Simulation summary

Q: What does HSE06 hybrid DFT give for orthorhombic Co₂NiGe₂ (Pmma)?
A: The density of states within about 0.4 eV of the Fermi level is 0.346 states/eV per atom.

Task: estimate the r2SCAN meta-GGA result for a neutral Ni vacancy (next to 4 Ge and 8 Ni) in TiNi6Ge (P4/mmm) (32-atom cell).
Answer: mean outward shift of the defect site's first shell of neighbours -0.022 Å and largest shift of a host atom 0.035 Å

Task: estimate the r2SCAN meta-GGA result for a neutral vacant Ni site (12-fold site) in tetragonal In₂Ni₆N (P4/mmm) (36-atom supercell).
Answer: mean outward shift of the defect site's first shell of neighbours -0.002 Å and largest shift of a host atom 0.169 Å

Q: What does r2SCAN meta-GGA give for tetragonal RuRbCsCl₄Br₂ (I4̄m2)?
A: The formation energy is -1.45 eV/atom.

Task: estimate the r2SCAN meta-GGA result for the monoclinic In₂Cu₂Sb (100) surface (C2/m) (12.8 Å slab).
Answer: work function 4.16 eV

Q: What does PET-OMat-S (machine-learned potential) give for the triclinic Cu₂BaSb₂Se₆ (010) surface (P1̄) (20.4 Å slab)?
A: The surface energy is 0.07 J/m2.

Q: What does vdW-DF3-opt2 give for orthorhombic AuHS (Aem2)?
A: The formation energy is -0.15 eV/atom.

Q: What does PET-OMat-S (machine-learned potential) give for trigonal TaCs₂Cl₆ (P3̄m1)?
A: The shear modulus (Hill average) is 3.68 GPa, the Young's modulus (Hill average) is 9.72 GPa, the elastic constant C11 is 21.92 GPa, the elastic constant C12 is 8.37 GPa, the elastic constant C13 is 3.31 GPa and the elastic constant C33 is 12.63 GPa.

Task: estimate the DFT (PBEsol) result for EuPO4 (P21/c).
Answer: lattice constant a 6.341 Å, lattice constant b 6.895 Å and lattice constant c 8.023 Å
Experiment gives EuPO4 (P21/c) b = 6.862 Å (diffraction, on the paper's own axes).

Task: estimate the HSE06 hybrid DFT result for the (010) surface of Cs2AuCuSe2 (C2/m) (5.4 Å film).
Answer: computed smallest direct gap 2.165 eV

Q: What does HSE06 hybrid DFT give for a neutral vacant Mg site (site 2 of 2) in monoclinic BeMgSe₂ (Cm) (48-atom supercell)?
A: The computed widest gap near the Fermi level is 2.537 eV, the computed gap between filled and empty levels is 0.686 eV, the net spin moment of the cell is 2 μB and the largest spin moment on one atom is 0.430 μB.

Task: estimate the PET-MAD-S 1.6 (machine-learned potential) result for rhombohedral WVNb₂C₃ (R3m).
Answer: elastic constant C44 50.58 GPa, Poisson's ratio (Hill average) 0.339, longitudinal speed of sound in a polycrystal 6.120 km/s, transverse speed of sound in a polycrystal 3.022 km/s and elastic Debye temperature 445.6 K

Task: estimate the PET-MAD-S 1.6 (machine-learned potential) result for monoclinic ZnBeTeS (Cm).
Answer: volume 21.0 Å³/atom

Q: What does DFT (PBEsol) give for a (100) film of LaAg4Al2 (about 10 Å thick (on the ordered crystal's own axes), with Cu for the outermost Ag) (remark: doubtful)?
A: The density of states within about 0.2 eV of the Fermi level is 0.508 states/eV per atom.

Task: estimate the r2SCAN meta-GGA result for the monoclinic Sn₂CuPdLa (010) surface (P2₁/m) (8.9 Å slab).
Answer: computed band gap 0.00 eV

Task: estimate the HSE06 hybrid DFT result for the tetragonal AlGa₄Sb₅ (100) surface (I4̄m2) (6.5 Å slab).
Answer: computed smallest direct gap 0.809 eV
Measurements on Al0.2Ga0.8Sb (alloy, F-43m) find a band gap of 0.94 eV (300 K, cast ingot, p-type 8.6e17 to 2.8e18 cm-3, optical).

Q: What does DFT (PBEsol) give for a Se substitutional on S (site 5 of 8) in trigonal Zn₅Hg₂CdS₈ (P3m1) (1 of 24 replaced)?
A: The substitution energy is 0.27 eV.

Q: What does HISS+SOC give for a Se substitutional on Te in a sheet of tungsten ditelluride (WTe₂) (4.17% Se-doped)?
A: The computed widest gap near the Fermi level is 1.292 eV and the computed gap between filled and empty levels is 1.292 eV.

Task: estimate the rev-vdW-DF2 result for the (100) surface of Pd2SeS3 (P21) (17.3 Å film).
Answer: density of states within about 0.2 eV of the Fermi level 0.294 states/eV per atom

Task: estimate the BEEF-vdW result for the (110) surface of Nb2CrRuN2 (P4mm) (8.5 Å film).
Answer: work function 3.98 eV

Q: What does BLYP give for S substituting for Te (site 2 of 3) in Cd2ZnTe3 (Cc) (1 in 18) (remark: doubtful: it includes the strain energy of another functional's geometry)?
A: The substitution energy is -0.32 eV.

Task: estimate the r2SCAN meta-GGA result for monoclinic K₂HOCl (P2₁/m).
Answer: volume 21.0 Å³/atom

Task: estimate the optPBE-vdW result for the orthorhombic RbFr₄Br₅ (100) surface (Immm) (10.2 Å slab) (remark: doubtful: it includes the strain energy of another functional's geometry).
Answer: surface energy 0.25 J/m2

Q: What does DFT-LDA give for a neutral Zn vacancy in FeZn2Al6 (P-62m) (27-atom cell, from the pure elements) (remark: doubtful: it includes the strain energy of another functional's geometry)?
A: The formation energy is 1.17 eV.